crystal  symmetry  system  method  remark  magnetic moment [μB/atom]  expt.
orthorhombic FeCoB₂  Imma  -  r²SCAN+rVV10  -  0.43  -
FeIr6Cu  P4/mmm  -1.2% uniaxial strain along [110]  SOGGA  -  0.00  -
perovskite YCrO₃  -  +1.6% strain applied along the [100] axis  DFT-PBEsol  not the ground state  0.60  -
cubic Ba₂SrRhSe₆  Fm-3m  -  PBEsol+SOC  -  0.02  -
TiTa2VS8  P2/m  on the lattice of HfTa2VS8  rVV10  -  0.15  -
Na2Li2RhO4  C2/m  -  DFT-PBEsol  -  0.11  -
tetragonal Cr₈Co  I4/mmm  +4.5% biaxial strain in (001), no Poisson relaxation  DFT-PBEsol  -  0.29  -
L10 CoPt  P4/mmm  -  DFT (r2SCAN)  -  1.22  net moment 1.2 μB/atom
cubic CrBiO₃  Pm-3m  -  hybrid DFT (HSE06)  not the ground state  0.60  CrBiO3 (C2/c): saturation moment per atom 0.01 μB (in a saturating field, approximate weak net moment of antiferromagnet, below 120 K)
MnAg9Au2  P4/mmm  -  revTPSS  -  0.35  -
Tl2RhF6  Fm-3m  -3% uniaxial strain along [110]  rev-vdW-DF2  -  0.11  -
monoclinic La₄TiAsTe₂  P2/m  -  mBEEF  -  0.77  -
orthorhombic MgMn₂SSe₂  Imm2  -  SCAN+rVV10  not the ground state  1.67  -
Sc5Fe4Ga  P4/mmm  -  DFT (r2SCAN)  -  0.60  -
KOsF6  R-3  -  hybrid DFT (HSE06)  -  0.38  -
rutile MoO₂  -  -  hybrid DFT (HSE06)  doubtful: the cells may differ in a second way, such as a distortion that only some of them made, so their differences needn't come from the stated change  0.67  -
L10 MnGa  P4/mmm  uniaxially strained by +3% along [110], zero transverse strain  DFT (LDA)  not the ground state  0.00  -
tetragonal CrNi₆Bi  P4/mmm  -  MVS  -  0.40  -
tetragonal TiMoHfO₉  P4mm  at the lattice parameters of TiMoIrO₉  HISS  -  0.33  -
trigonal HfMoVTe₆  P3m1  -  r²SCAN+rVV10  -  0.16  -
CrPt3Se8  C2/m  -  r²SCAN+rVV10  -  0.23  -
trigonal NbMn₈Ni₃  P3m1  -  DFT (LDA)  -  0.00  -
tetragonal Mg₂Co₂Ge  P4/mbm  -  TASK  doubtful  0.01  -
trigonal MoRuIrO₆  P-3m1  -  rMS-RPBEl  doubtful: the run may have ended in a false, metastable or unconverged electronic or spin state  0.00  -
rhombohedral Nb₆Fe₇  R-3m  2 GPa  HISS  -  1.25  -
NiAgF4  Cmmm  -  DFT-PBEsol  -  0.18  -
tetragonal Ni₄Pd₃  I4/mmm  -  hybrid DFT (HSE06)  -  0.64  -
hexagonal RhCo₃  P-6m2  -  DFT-PBEsol  -  1.38  -
paramontroseite VO2  Pnma  -2% uniaxial strain along [001]  DFT-PBEsol  -  0.33  -
Fe3Sn2  R-3m  -  TASK  -  1.49  net moment 1.18 μB/atom (roughly, at 5 K)
trigonal Co₄Pt₃Ni₃  P3m1  -  rVV10  -  0.98  -
Co2CuAl4  C2/m  -  r²SCAN+rVV10  -  0.32  -